| Formula | Space group | Theory | Remark | net spin moment [μ_B/atom] | observed |
|---|---|---|---|---|---|
| Nb4VC5 | I4/m | DFT-r2SCAN | - | 0.00 | - |
| Sr2Cu(PO4)2 | C2/m | r2SCAN+U | - | 0.00 | - |
| Au3Sn | Pm-3m | r2SCAN+rVV10 | - | 0.00 | - |
| Rh2VO6 | P4_2/mnm | DFT-r2SCAN | the magnetic order is undecided | 0.09 | - |
| ZnNi3F8 | R-3 | r2SCAN+U | the magnetic order is undecided | 0.17 | - |
| HgCdTe2 | P-4m2 | r2SCAN+rVV10 | - | 0.00 | - |
| Mn2BPN4 | I-4 | DFT-r2SCAN | - | 0.00 | - |
| CoPt3 | Cmmm | DFT-r2SCAN | - | 0.77 | Co0.25Pt0.75 (Pm-3m): saturation moment per atom 0.61 μB |
| trirutile Bi2MgO6 | - | DFT-r2SCAN | - | 0.00 | - |
| CdGa18P18S | R3 | r2SCANh | - | 0.00 | - |
| ScIn17N18 | R3m | r2SCAN+rVV10 | - | 0.00 | - |
| Cu2BeSiSe4 | Pmn21 | DFT-r2SCAN | - | 0.00 | - |
| LaMg2NbN4 | I-42m | DFT-r2SCAN | - | 0.00 | - |
| NaNb2O4F2 | P3_221 | DFT-r2SCAN | - | 0.00 | - |
| SrMg2Pd2 | I4/mmm | DFT-r2SCAN | - | 0.00 | - |
| CaRe4B4 | P4_2/n | DFT-r2SCAN | - | 0.00 | - |